Simulation summary

With BLYP, we obtain for ZnPt [P-6m2] a volume per atom of 16.1 A^3/atom. Experiment gives ZnPt (P4/mmm) a volume of 14.40 Å³/atom (diffraction).

Calculations on W7Ta [P-4m2] with GFN1-xTB (tight binding) yield a volume per atom of 17.3 A^3/atom.

Calculations on B2 AlIr with LDA yield a volume per atom of 13.1 A^3/atom.

With PET-OMat-S (machine-learned potential), we obtain for CoPtIrAl3 [P4mm] a bulk modulus K of 190 GPa.

With PBEsol, we obtain for fcc zirconium a D(E) averaged from about 0.2 eV below to about 0.2 eV above EF of 1.427 states/eV per atom, a mean Fermi speed of 5.082 10⁵ m/s, a ħω_p (directional average) of 6.899 eV and a ρ0λ averaged over transport directions of 5.658 10⁻¹⁶ Ω m².

Calculations on SrNa [Pm-3m] with PBEsol yield a volume per atom of 44.2 A^3/atom.

Calculations on Al3P2As [P3m1] with PBEsol yield a CBM effective mass of 0.32 m_e.

With PBEsol, we obtain for vacancy-ordered double perovskite caesium hexachloroplumbate(IV) (remark: without LO-TO splitting) a highest Γ-point phonon frequency of 265 cm^-1.